DFT results

LaMg5Pd2 (Immm) by r²SCAN => bulk modulus 57 GPa
LaNiGa (P2_1/c) by r²SCAN => rigidity modulus 25 GPa, Young's modulus (Y) 66 GPa
shirokshinite (KNaMg2Si4O10F2) by HSE => theoretical Eg (direct) 7.27 eV
Bi3Ta12NbO36 (P1) by r²SCAN => mass per unit volume 8.66 g cm⁻³, formation energy ΔEcp relative to the most competing phases 65 meV per atom, cohesive energy 6.86 eV atom⁻¹
SnNb2(CP3O12)(PO4)3 (11-23) surface (R3) by r²SCAN (remark: may be polar) => γ_surf 0.98 J/m²
Mg4Al (C2/m), (51-2) surface by r2SCAN+rVV10 => γ_surf 0.78 J/m²
Ba4Fe4O11 (Amm2) by HSE => theoretical Eg (direct) 1.62 eV, theoretical SOC-corrected band gap 1.60 eV
Li2Ba2HfSe5 (C2/m) by HSE => volume per atom 26.4 Å³ per atom
Li3As (P6_3/mmc) by HSE => theoretical Eg (direct) 2.51 eV
KCu15Al16Se24S8 (P1) by B3LYP => volume per atom 22.5 Å³ per atom
Ba2LaSbO6 (R-3) by HSE => theoretical Eg (direct) 6.00 eV, mass per unit volume 6.54 g cm⁻³, formation energy ΔEcp relative to the most competing phases -58 meV per atom
Co2GaPb (Fm-3m) by r²SCAN => volume per atom 14.4 Å³ per atom
BiNi2ScO6 (R3) by r2SCAN+U => mass per unit volume 6.83 g cm⁻³, formation energy ΔEcp relative to the most competing phases 7 meV per atom
Ca3ZnO4 (P4/mmm) by r2SCAN+rVV10 => theoretical bandgap energy 3.00 eV
PdTe (R-3m) by r2SCAN+rVV10 => net spin moment 0.00 μ_B/atom
t-ZrO2, Ni interstitial defect by the study of a defect (r2SCAN, against HSE06's band edges) => defect formation energy (DFE) with EF at the center of the band gap, under defect-favoring growth conditions 2.20 eV, interstitial E_f at EF = Eg/2 (elemental chemical potential) 2.20 eV
wolframite-type ScTaO4 (P2/c) by HSE06+D3 => theoretical Eg (direct) 5.90 eV, theoretical SOC-corrected band gap 5.89 eV, mass per unit volume 7.05 g cm⁻³, formation energy ΔEcp relative to the most competing phases -80 meV per atom
CdBeTe2 (I-42d) by r2SCAN+rVV10 => mass per unit volume 5.61 g cm⁻³, formation energy ΔEcp relative to the most competing phases 17 meV per atom, cohesive energy 3.01 eV atom⁻¹
Ga2AlN3 (Cmc2_1) by r²SCAN => net spin moment 0.00 μ_B/atom
Gd2Mo2O7 (I4_1/a) by r2SCAN+U => mass per unit volume 7.35 g cm⁻³, formation energy ΔEcp relative to the most competing phases -30 meV per atom
Lu2ZrO5 (Cmcm) by PBEsol, at the ground state's structure => estimated depth of the Ce³⁺ 5d level below the conduction band edge 0.17 eV
Ti5Hg3 (102) surface (P4/mmm) by r²SCAN => γ_surf 1.57 J/m²
BaCuSi (P213) by r²SCAN => net spin moment 0.00 μ_B/atom
BaPt2S3 (P4_12_12) by HSE => volume per atom 24.0 Å³ per atom [measured: volume 23.55 Å³/atom (diffraction)]